DFT results

GGA-PBEsol predicts that a Si substitutional on In (site 2 of 2) in In2GaAl3P6 (Pm, #6) (1 out of 4) has a theoretical widest gap near the Fermi level of 1.095 eV and a theoretical gap between filled and empty levels of 0.000 eV.

TASK gives CuSnAsS4 (Imma, #74) a theoretical widest gap near the Fermi level of 0.551 eV and a theoretical gap between filled and empty levels of 0.551 eV.

HSE06 hybrid DFT predicts that a neutral vacant Br site in Ca3SbBr3 (Pm-3m, #221) (simulation box of 28 atoms) has a theoretical widest gap near the Fermi level of 1.446 eV, a theoretical gap between filled and empty levels of 0.815 eV, a net spin moment of the cell of 1 μB and a largest spin moment on one atom of 0.042 μB.

When GaS (3-layer polytype, R-3m) is measured, the band gap is 2.55 eV (film, room-temperature photoluminescence). MN12-SX gives GaS (R-3m) a theoretical widest gap near the Fermi level of 2.513 eV and a theoretical gap between filled and empty levels of 2.513 eV.

AM05 gives a neutral Cd vacancy in Sr2CdAs2 (Cmc21) (30-atom cell) a theoretical widest gap near the Fermi level of 0.657 eV and a theoretical gap between filled and empty levels of 0.000 eV.

Measurements on undoped SnS2 (4-layer polytype, P63mc) find a band gap of 2.22 eV (optical absorption). r2SCAN+D3(BJ) predicts that Ag substituting for Sn in 4H-SnS2 (P63mc) (1 in 8) (remark: doubtful: the moment doesn't fit the electron count, so bands are partly filled on this k-mesh) has a theoretical widest gap near the Fermi level of 0.441 eV and a theoretical gap between filled and empty levels of 0.000 eV.

r2SCAN+D3(BJ) predicts that a N substitutional on Se in Ba2Zn2O2SeTe (P3m1, #156) (1 out of 4) has a theoretical widest gap near the Fermi level of 2.238 eV and a theoretical gap between filled and empty levels of 0.000 eV.

M08-SO predicts that a neutral vacant Se site (site 2 of 2) in TaSe2H (R3m, #160) (simulation box of 28 atoms) has a theoretical widest gap near the Fermi level of 3.107 eV and a theoretical gap between filled and empty levels of 3.107 eV.